How well do first-principles methods describe YbAg2 (Imma)?

Volume
- calculated, r2SCAN meta-GGA: 22.24 Å³/atom
- experiment: 22.93 Å³/atom (diffraction)
- experiment: 22.93 Å³/atom (diffraction)